PET-MAD-S 1.6 (machine-learned potential) predicts that hcp Cd (No. 194) (remark: doubtful: it relaxed to a cell whose proportions differ from the given one's by over 8%) has an atomic volume of 22 A^3/atom. Measurements on it find a volume of 21.59 Å³/atom (diffraction). PBEsol gives wurtzite AlN (P63mc) a calculated minimum direct band gap of 4.106 eV. In experiments on it, the band gap is 6.2 eV (adamantine, 300 K). B3PW91 gives ordered Sn0.25Ge0.125Si0.625 (No. 6) a calculated band gap of 1.0 eV. PBE gives Ta3S4 (P63/m) an E_f of -1.0 eV atom⁻¹. PBE gives C40 MoSi2 an a of 4.614 angstrom, a unit-cell edge length c of 6.609 angstrom, a calculated density of 6.219 g/cc, an average nearest-neighbor distance of 2.569 angstrom and a smallest separation between any molybdenum atom and another atom of 2.580 angstrom. Experimentally, it has a = 4.642, c = 6.529 Å (hexagonal C40, metastable phase) and a density of 6.32 g/cm³ (β, CrSi2 type). PBE+D2 gives cubic SrTiO3 (Pm-3m) (remark: without LO-TO splitting) a top zone-centre optical mode of 531 cm⁻¹. As measured, SrTiO3 (Pm-3m) has a highest zone-centre phonon of 546 cm⁻¹ (cubic perovskite, earlier experimental reports). PET-OMat-S (machine-learned potential) predicts that YScInN3 (Cmmm) has an atomic volume of 13 A^3/atom. LDA predicts that Al3P2As (P3m1) (+1.6% biaxial strain in the (0001) plane) has a me* of 0.32 mₑ. PBE predicts that AgTaO3 (No. 63) has a ΘD (elastic) of 181.3 K. PET-OMat-S+D3(BJ) (machine-learned potential) gives Mg5S2Se2Te (No. 160) (remark: without LO-TO splitting) a top zone-centre optical mode of 380 cm⁻¹. r2SCAN+D3(BJ) predicts that GaAl3P2Sb2 (No. 115) (biaxial ε∥ = +1%, (001) plane) has a me* of 0.41 mₑ. MACE-MPA-0 (machine-learned potential) gives CdCuS2 (No. 160) a lowest q = 0 optical phonon frequency ν_opt (minus sign if imaginary) of 31.65 cm⁻¹. PBE predicts that Ca2BiTaO6 (No. 123) has an E_f of -2.1 eV atom⁻¹. MACE-MPA-0 (machine-learned potential) predicts that BaSrHfZrO6 (No. 216) has an E_f of -3.4 eV atom⁻¹. PET-MAD-S 1.6+D3(BJ) (machine-learned potential) gives monoclinic InSe (biaxial ε∥ = +2.4%, (001) plane) a lowest q = 0 optical phonon frequency ν_opt (minus sign if imaginary) of 57.29 cm⁻¹. WC gives SnRuAs2 (R3m) a calculated band gap of 0.0 eV.